{"compound": "beta-Sn", "space_group": "I41/amd", "system": "(110) surface, 10.5 Å film", "observed": "Sn (β (white), I41/amd): work function = 4.42 eV (photoelectric)", "method": "PBEsol", "vacuum work function [eV]": 4.25}
{"compound": "(112̄0) MgLi₅ surface", "space_group": "P6̄m2", "system": "9.2 Å thick layer", "method": "PBEsol", "vacuum work function [eV]": 3.00}
{"compound": "MoOS", "space_group": "P4/nmm", "system": "2D sheet, 2 monolayers", "method": "PBE", "vacuum work function [eV]": 5.14}
{"compound": "(112̄0) Ca₂N surface", "space_group": "R3̄m", "system": "3.6 Å thick layer", "observed": "Ca2N (R-3m): work function = 2.6 eV (photoemission)", "method": "PBEsol", "remark": "doubtful", "vacuum work function [eV]": 2.09}
{"compound": "rock-salt NbC", "space_group": "Fm-3m", "system": "(001) surface, 4.5 Å film", "observed": "NbC (Fm-3m): work function = 4.02 eV (298 K)", "method": "PBEsol", "vacuum work function [eV]": 3.50}
{"compound": "GeBiSbTe₄", "space_group": "R3m", "system": "2D sheet, 2 monolayers", "method": "rev-vdW-DF2", "remark": "doubtful", "vacuum work function [eV]": 5.37}
{"compound": "Pt", "space_group": "Fm-3m", "system": "(001) surface, 11.9 Å film", "observed": "Pt (Fm-3m): work function = 5.3 eV (in vacuum)", "method": "PBE+rVV10L", "vacuum work function [eV]": 5.78}
{"compound": "BP", "system": "sulfur incorporated on the phosphorus sublattice (S_P) in a sheet, substituted fraction x = 1/16", "method": "LDA", "vacuum work function [eV]": 4.39}
{"compound": "(112̄0) BiNi₂Y₂Sb surface", "space_group": "R3m", "system": "6.8 Å thick layer", "method": "r2SCAN", "vacuum work function [eV]": 3.68}
{"compound": "(100) Ni₂SrGe₂ surface", "space_group": "I4/mmm", "system": "8.3 Å thick layer", "method": "vdW-DF-C09", "vacuum work function [eV]": 3.68}
{"compound": "(001) MnP-type PtGe surface", "system": "12.2 Å thick layer", "method": "PBE", "vacuum work function [eV]": 4.63}
{"compound": "(110) C11b CuHf₂ surface", "system": "4.4 Å thick layer", "method": "PBE", "vacuum work function [eV]": 4.09}
{"compound": "rammelsbergite (NiAs₂)", "space_group": "Pnnm", "system": "(010) face, 5.8 Å thick layer", "method": "PBEsol", "vacuum work function [eV]": 4.64}
{"compound": "(100) Si₄C surface", "space_group": "I4̄m2", "system": "5.3 Å thick layer", "method": "r2SCAN", "remark": "doubtful: the cells may differ in a second way, such as a distortion that only some of them made, so their differences needn't come from the stated change", "vacuum work function [eV]": 5.19}
{"compound": "(001) ε-FeSi surface", "system": "13.3 Å thick layer", "method": "LAK", "remark": "doubtful", "vacuum work function [eV]": 4.58}
{"compound": "NbHfSe₄", "system": "bromine incorporated on the selenium sublattice (Br_Se) (next to 1 Hf and 2 Nb) in a sheet, doped with 12.5% bromine", "method": "PBEsol", "remark": "doubtful: the cells may differ in a second way, such as a distortion that only some of them made, so their differences needn't come from the stated change", "vacuum work function [eV]": 5.21}